First-principles data

KBiTe2 [R-3m] | HSE06 hybrid DFT | calculated band gap: 1.62 eV
Al5C3N [P6_3mc, #186] | DFT (PBE) | density: 2.97 g/cm³ | energy above competing phases: 49 meV/atom | cohesive energy: 5.44 eV/atom [expt.: density = 3.039 g/cm³ (X-ray density, X-ray diffraction)]
hexagonal WSi2 | r2SCAN meta-GGA | volume: 13.3 Å³ per atom [expt.: WSi2 (I4/mmm): volume = 13.48 Å³/atom (diffraction)]
BiCuOS [P4/nmm, #129] | HSE06 hybrid DFT | calculated least direct gap: 1.58 eV | density: 8.31 g/cm³ | energy above competing phases: -39 meV/atom [expt.: band gap = 1.07 eV (powder, infrared diffuse reflectance)]
NbSe2 [P-6m2, #187] | vdW-DF-cx | net magnetic moment: 0.00 μB per atom
RbMn2I5 [C2, #5] | r2SCAN meta-GGA | net magnetic moment: 0.00 μB per atom
Cu6TaVS8 [F-43m, #216] | r2SCAN meta-GGA | formation energy: -0.72 eV per atom
NaMgAlF6 [Cm, #8] | r2SCAN meta-GGA | shear modulus: 46 GPa | Young's modulus: 114 GPa
CaMnF5 [C2/c, #15] | r²SCAN+U | calculated band gap: 2.05 eV
PdCl2 [Imma, #74] | HSE06 hybrid DFT | calculated least direct gap: 1.17 eV
NaAg3S2 [R-3m, #166] | r2SCAN meta-GGA | density: 5.35 g/cm³ | energy above competing phases: 10 meV/atom | cohesive energy: 3.05 eV/atom
FeTaSe3 [C2/m, #12] | r²SCAN+rVV10 | largest atomic moment: 2.71 μB | magnetisation: 0.00 T | size of the spin polarisation at Fermi level: 0.0 % | lead of parallel spins over the best other order: -143 meV per magnetic atom
RbCeSe4 [P4/nbm, #125] | r2SCAN meta-GGA | largest atomic moment: 0.96 μB | magnetisation: 0.06 T | lead of parallel spins over the best other order: 0.0 meV per magnetic atom
MgOsGe2 [Cmcm, #63] | derived from the RPA on formation and cohesion (on PBEsol's orbitals) | formation energy per Mg atom by the RPA: -0.65 eV
Ta2WAu2 [I4/mmm, #139], NM calculation | r2SCAN meta-GGA | volume: 17.1 Å³ per atom
Rb2MnCl5 [P4/mmm, #123] | r2SCAN meta-GGA | net magnetic moment: 0.00 μB per atom